Simulation summary

Task: estimate the DFT-HSE06 result for P substituting for O (site 4 of 4) in Ti3GeO8 (P2) (1 in 32).
Answer: computed maximum gap around the Fermi energy 1.913 eV and computed occupied-unoccupied gap 0.000 eV

Q: What does rev-vdW-DF2 give for a two-dimensional crystal of RhPoAt (#12) (number of layers: 3)?
A: The computed E$_{g}$ is 0.21 eV.

Q: What does DFT-PBEsol give for Zr$_{4}$MoIr$_{3}$ (#139)?
A: The mean density of states in a window of roughly ±0.4 eV centred on E$_{F}$ is 0.494 states/eV per atom.

Q: What does r²SCAN+D3(BJ)-ATM+SOC give for a sodium-for-lithium substitution ($\mathrm{Na_{Li}}$) in LiInW$_{2}$O$_{8}$ (#15) (1/4 substitution)?
A: The computed maximum gap around the Fermi energy is 3.585 eV and the computed occupied-unoccupied gap is 3.585 eV.

Q: What does MS0 give for CsAuSe$_{2}$S (001) (#15) (7.0 Å thin film)?
A: The IP is 5.03 eV.

Task: estimate the DFT-PBEsol result for NiFe$_{2}$Se$_{4}$ (110) (#12) (9.9 Å thin film).
Answer: mean density of states in a window of roughly ±0.2 eV centred on E$_{F}$ 0.678 states/eV per atom, electron spin polarization in an energy window around E$_{F}$ -18.70 % and maximum local spin moment 2.071 μ_B

Q: What does OFR2 give for an antimony-for-germanium substitution ($\mathrm{Sb_{Ge}}$) in α-cristobalite GeO$_{2}$ (1/8 substitution)?
A: The computed maximum gap around the Fermi energy is 1.544 eV and the computed occupied-unoccupied gap is 0.561 eV.
Experiment gives undoped GeO2 (rutile, P42/mnm) a band gap of 4.68 eV (10 K, optical absorption).

Task: estimate the DFT-r2SCAN result for the neutral molybdenum vacancy ($\mathrm{V_{Mo}}$) (6-fold site) in Mo$_{10}$Si$_{5}$P (#5) (32 atoms per supercell).
Answer: average outward relaxation of the first-neighbor shell around the defect -0.178 Å and greatest distance moved by any host atom 0.245 Å

Task: estimate the DFT-r2SCAN result for TiTaMnIr (110) (#216) (6.5 Å thin film) (remark: doubtful).
Answer: vacuum work function 4.47 eV

Task: estimate the DFT-PBEsol result for the (11-20) surface of IrCo (P-6m2) (7.9 Å film).
Answer: vacuum work function 4.80 eV

Task: estimate the DFT-PBEsol result for the (110) surface of HfAgCuIn (F-43m) (6.9 Å film).
Answer: mean density of states in a window of roughly ±0.2 eV centred on E$_{F}$ 0.720 states/eV per atom

Task: estimate the DFT-HSE06 result for the (110) surface of TiNiAg (I4mm) (11.2 Å film).
Answer: mean density of states in a window of roughly ±0.2 eV centred on E$_{F}$ 0.424 states/eV per atom

Task: estimate the DFT-r2SCAN result for Na$_{4}$CdAs$_{2}$ (#166).
Answer: lattice parameter a 5.107 Å and cell length c 26.29 Å

Task: estimate the DFT-r2SCAN result for Ir$_{4}$CuGa$_{3}$ (100) (#139) (8.5 Å thin film).
Answer: vacuum work function 5.11 eV

Q: What does DFT-HSE06 give for a (100) surface slab of Ta$_{2}$WB$_{2}$ (thickness: approx. 12 Å, indexing: ordered cell, substitution: Nb for outermost Ta)?
A: The vacuum work function is 4.05 eV.

Task: estimate the DFT-PBEsol result for a cobalt-for-manganese substitution ($\mathrm{Co_{Mn}}$) (8-fold site) in MnFe$_{5}$Ge$_{3}$ (#162) (1/4 substitution) (remark: doubtful).
Answer: lattice parameter a 6.900 Å, cell length c 4.914 Å, mean dopant–neighbour distance over the 8 closest atoms 2.478 Å and lattice volume change on a per-atom basis -0.076 %

Q: What does TASK give for AlB2-type GdB$_{2}$?
A: The computed E$_{g}$ is 0.00 eV.

Task: estimate the DFT-PBEsol result for the (010) surface of LiMnF4 (P21/c) (7.0 Å film).
Answer: maximum local spin moment 3.341 μ_B

Q: What does v2-sregTM give for NiAs-type TiSe (11$\bar{2}$0) (#194) (5.0 Å thin film)?
A: The vacuum work function is 3.95 eV.

Task: estimate the rev-vdW-DF2 result for a two-dimensional crystal of CdCl$_{2}$ (#166) (number of layers: 3).
Answer: average electron effective mass 0.38 m_e

Task: estimate the DFT-HSE06 result for the (010) surface of Ir2Sn3 (C2/c) (6.0 Å film).
Answer: computed E$_{g}$ 0.00 eV

Task: estimate the SevenNet-0 (machine-learned potential) result for PdPtIn2F12 (C2/m) (remark: doubtful: it includes the strain energy of another functional's geometry).
Answer: formation energy per atom -1.74 eV atom⁻¹

Task: estimate the DFT-PBEsol result for the (110) surface of Gd2AgZn (P4/mmm) (5.1 Å film).
Answer: E$_{surf}$ 1.10 J/m^2

Q: What does DFT-r2SCAN give for MgZrZn$_{2}$ (110) (#225) (6.9 Å thin film)?
A: The vacuum work function is 4.47 eV.

Q: What does DFT-r2SCAN give for In$_{2}$Ga$_{3}$P$_{5}$ (100) (#119) (4.0 Å thin film)?
A: The EA is 3.71 eV.

Task: estimate the DFT (LDA) result for CsKSnF$_{6}$ (#156).
Answer: average electron effective mass 0.61 m_e

Q: What does OFR2 give for a titanium-for-zirconium substitution ($\mathrm{Ti_{Zr}}$) (13-fold site) in Zr$_{6}$FeSb$_{2}$ (#189) (8.33% Ti-doped)?
A: The mean density of states in a window of roughly ±0.4 eV centred on E$_{F}$ is 0.956 states/eV per atom.

Task: estimate the DFT-r2SCAN result for Nb$_{3}$Al$_{2}$ (#127).
Answer: lattice parameter a 6.999 Å, cell length c 3.493 Å, mass density 6.457 g/cm3, mean nearest-neighbour distance 2.603 Å and shortest interatomic contact 2.488 Å

Q: What does HSE06+D3(BJ) give for rhombohedral AlCl3 (R-3, No. 148)?
A: The computed maximum gap around the Fermi energy is 6.897 eV and the computed occupied-unoccupied gap is 6.897 eV.

Q: What does DFT-PBEsol give for the neutral aluminum vacancy ($\mathrm{V_{Al}}$) (site 1 of 2) in In$_{4}$GaAl$_{2}$P$_{7}$ (#44) (28 atoms per supercell)?
A: The computed occupied-unoccupied gap is 0.000 eV.

Q: What does DFT-PBEsol give for Y$_{2}$Rh$_{3}$Si (10$\bar{1}$0) (#194) (14.2 Å thin film)?
A: The vacuum work function is 3.31 eV.

Task: estimate the PBEsol+SOC result for Ta$_{2}$WMn (110) (#225) (6.6 Å thin film).
Answer: E$_{surf}$ 3.13 J/m^2